Calculated properties

Crystal  Space group  System  expt.  Theory  Remark  Result
rhombohedral Ca$_2$NI  R-3m, No. 166  -  a = 3.809, c = 21.795 Å  DFT (PBEsol)  -  lattice parameter a 3.765 Å; c-axis length 21.65 Å
ScV3NiN5  Amm2  -  -  DFT (PBEsol)  -  density of electronic states g(E) within roughly 0.4 eV on either side of the Fermi level 0.550 states/eV per atom
orthorhombic Ru$_5$Mo$_3$  Pmm2, No. 25  Pb dopant on a Mo site (Pb$_\text{Mo}$) (next to 4 Mo and 8 Ru), under +3% of biaxial strain in the (001) plane ({10-10} on the underlying hexagonal axes), 1 in 12  -  DFT (PBE)  -  lattice parameter a 2.857 Å; lattice constant b 9.055 Å; c-axis length 4.676 Å; mean dopant–neighbour distance over the 12 closest atoms 2.878 Å; change in cell volume per atom 0.702 %
cubic HfV$_2$Si  Fm-3m, No. 225  neutral antisite Hf on the vanadium sublattice (Hf$_\text{V}$), 32-atom cell  -  DFT (PBEsol)  doubtful  mean radial shift ⟨Δr⟩ of the defect's first neighbours (negative if inward) 0.084 Å; largest host-atom relaxation distance 0.090 Å
orthorhombic CSi$_5$  Amm2, No. 38  -  -  DFT (PBE)  -  ρ$_{calc}$ 2.499 g/cm³; average nearest-neighbour interatomic distance 2.097 Å; lattice parameter a 5.925 Å; lattice constant b 3.584 Å; c-axis length 19.08 Å; mean C–neighbor distance (4 nearest neighbors) 1.954 Å
(0001)-oriented C40 TaSi$_2$ surface  -  13.1 Å film  TaSi2 (P6222): work function 4.71 eV (298 K)  DFT (PBE)  -  work function 4.19 eV
TiNbAl6  C2/m  Ge substituting for Al (next to 8 Al, 1 Nb and 3 Ti), 1 in 18  -  DFT (PBEsol)  -  substitution energy -0.02 eV
(11-20)-oriented rhombohedral Ti$_3$ZrN$_4$ surface  R-3m, No. 166  4.6 Å film  -  DFT (PBE)  -  average nearest-neighbour interatomic distance 2.089 Å; slab thickness between the outermost nuclei 3.071 Å; shortest interatomic distance 2.014 Å
orthorhombic SnCs$_2$I$_3$Cl$_3$  Fmm2, No. 42  -  -  DFT (PBEsol)  doubtful: it includes the strain energy of another functional's geometry  formation energy from the elements -1.34 eV/atom
InGaSSe  P63mc  sheet, 2 layers  -  r²SCAN+D3(BJ)  doubtful  IP 5.50 eV
Suzuki phase MgLi$_6$F$_8$  -  neutral vacant F site (Va$_\text{F}$) (6-fold site), 30-atom cell  -  revPBE  -  cell spin magnetic moment 1 μB; highest spin moment of any atom 0.126 μB
Ga2AlN3  Cm  -  Ga2AlN3 (alloy, P63mc): band gap 4.09 eV (film, photoluminescence peak)  SCAN  -  theoretical largest eigenvalue gap in the neighborhood of the Fermi level 2.948 eV; theoretical ε(lowest unoccupied) − ε(highest occupied) 2.948 eV
tetragonal VLuS$_4$  I4$_1$/amd, No. 141  Ti dopant on a vanadium site (Ti$_\text{V}$), 1 in 6  -  DFT (PBEsol)  -  lattice parameter a 8.725 Å; c-axis length 7.117 Å; mean dopant–neighbour distance over the 4 closest atoms 2.209 Å; change in cell volume per atom 0.830 %
Ga4Al2AsP5  P1  -  -  DFT (PBEsol)  doubtful  m$_e$* 0.33 m₀
(11-20)-oriented L11 CuNi surface  -  5.0 Å film  -  DFT (PBEsol)  -  γ$_{surf}$ 2.87 J m-2
AlGaAs2  P4/mmm  (110) surface, 13.4 Å film  -  DFT (PBE)  -  density of electronic states g(E) within roughly 0.2 eV on either side of the Fermi level 0.595 states/eV per atom
trigonal InTaPI  P3m1, No. 156  free-standing 2D crystal, 1 layer  -  rev-vdW-DF2  -  cleavage energy E$_{cl}$ 0.32 J m-2
rhombohedral SnMg$_2$SiO$_6$  R3, No. 146  -  -  hybrid DFT (HSE06)  -  theoretical E$_{gap}$ 5.34 eV
3R-WS$_2$  -  free-standing 2D crystal, 3 layers  -  DFT (LDA)  -  hole effective mass (harmonic mean over directions) 0.782 m₀
Ti2Ru3RhAl2  P4/mmm  Pd substituting for Rh, 1 in 4  -  r²SCAN+rVV10  -  density of electronic states g(E) within roughly 0.4 eV on either side of the Fermi level 0.393 states/eV per atom
Mg2PBr  P-6m2  -  -  PBE0@PBE  -  theoretical E$_{gap}$ 2.29 eV
monoclinic Ge$_7$Si$_9$  Pm, No. 6  Al dopant on a Si site (Al$_\text{Si}$) (site 5 of 9), 1 in 18  -  DFT (PBEsol)  -  substitution energy 0.65 eV
GaSe  P-6m2  sheet, 3 layers  GaSe (monolayer, P-6m2): band gap 3.5 eV (monolayer, film, scanning tunnelling spectroscopy)  r²SCAN+D3(BJ)  -  theoretical E$_{gap}$ 1.74 eV
HfThSi2O8  I-4m2  (100) surface, 10.3 Å film  -  DFT (r2SCAN)  -  γ$_{surf}$ 0.87 J m-2
monoclinic In2GaAlO6  Cm  -  -  HSE06@PBE  -  theoretical E$_{gap}$ 3.39 eV
HfTiGe2Si2  F222  (110) surface, 8.7 Å film  -  DFT (PBEsol)  -  work function 4.07 eV
monoclinic NbYO$_4$  P2$_1$, No. 4  -  -  SevenNet-l3i5 (machine-learned potential)  -  Hill shear modulus 65.50 GPa; modulus of elasticity (Hill average) 169.7 GPa; Poisson's ratio from the Hill-averaged bulk and shear moduli 0.296; longitudinal sound velocity v$_l$ (polycrystalline) 6.452 km s⁻¹; v$_t$ (polycrystal) 3.474 km s⁻¹; Θ$_D$ (elastic) 497.1 K
tetragonal ZnMgO$_2$  P4/mmm, No. 123  -  -  PET-OMat-S (machine-learned potential)  -  mean atomic volume 9.9 Å³/atom
(11-20)-oriented CuPt-ordered In$_2$AsSb surface  R3m, No. 160  8.9 Å film  -  hybrid DFT (HSE06)  -  IP 5.08 eV
rhombohedral PbBr$_2$  R-3m, No. 166  -  PbBr2 (Pnma): formation enthalpy -66.5 kcal/mol (298.15 K, 3rd law analysis, electromotive force)  rev-vdW-DF2  -  formation energy from the elements -1.13 eV/atom
alpha-Ti  P63/mmc  neutral O interstitial, 36-atom cell, from the pure elements  -  DFT (PBEsol)  -  formation energy -5.93 eV
As$_2$Se$_3$  -  neutral vacant As site (Va$_\text{As}$) (3-fold site) in a sheet, 30-atom cell  -  DFT (LDA)  -  vertical distance between the top and bottom atoms 5.640 Å; mean radial shift ⟨Δr⟩ of the defect's first neighbours (negative if inward) 0.162 Å; largest host-atom relaxation distance 0.392 Å